DFT results

Within r²SCAN+U+rVV10, triclinic Ni(NO3)2 [P-1] is found to have a volume per atom of 10.5 Å³ per atom. In experiments on Ni(NO3)2 (Pa-3), the volume is 10.85 Å³/atom (diffraction).